{"formula": "rorisite (CaFCl)", "sg": "P4/nmm", "case": "under biaxial strain of +2.4% in the (100) plane", "xc": "AM05", "mean atomic volume [Å³ per atom]": 17.6, "observed": "unstrained CaFCl (P4/nmm): volume = 17.23 Å³/atom (diffraction)"}
{"formula": "trigonal W₂SeTe₃", "sg": "P3m1", "xc": "LDA", "mean atomic volume [Å³ per atom]": 22.7}
{"formula": "cubic Cd₄Se₃S", "sg": "P-43m", "case": "under biaxial strain of +0.5% in the (001) plane", "xc": "CHGNet 0.3.0 (machine-learned potential)", "mean atomic volume [Å³ per atom]": 29.0}
{"formula": "Sr2LuV2O7", "sg": "I4mm", "xc": "PBE+U", "mean atomic volume [Å³ per atom]": 12.8}
{"formula": "monoclinic SrSO₃", "sg": "P2₁/m", "xc": "SevenNet-l3i5 (machine-learned potential)", "mean atomic volume [Å³ per atom]": 14.9}
{"formula": "L10 TiGa", "sg": "P4/mmm", "case": "+2.4% biaxial strain in the (001) plane", "xc": "GGA-PBEsol", "mean atomic volume [Å³ per atom]": 15.4}
{"formula": "tetragonal Na₂TaBiO₆", "sg": "P4/mmm", "case": "under uniaxial strain of -1% in the [100] direction", "xc": "MACE-MPA-0 (machine-learned potential)", "mean atomic volume [Å³ per atom]": 13.6}
{"formula": "orthorhombic GaAlB₂As₄", "sg": "Pmm2", "xc": "SevenNet-l3i5 (machine-learned potential)", "remark": "doubtful: it relaxed to a cell whose proportions differ from the given one's by over 8%", "mean atomic volume [Å³ per atom]": 19.1}
{"formula": "L11 NiCu", "sg": "R-3m", "xc": "EAM (force field)", "mean atomic volume [Å³ per atom]": 11.3}
{"formula": "MgZnSe2", "sg": "P4/mmm", "xc": "GGA-PBE", "mean atomic volume [Å³ per atom]": 20.2}
{"formula": "Cu3PAs", "sg": "P-6m2", "xc": "GGA-PBEsol", "mean atomic volume [Å³ per atom]": 16.8}
{"formula": "tetragonal VWO₅", "sg": "I4mm", "xc": "PW91", "mean atomic volume [Å³ per atom]": 16.7}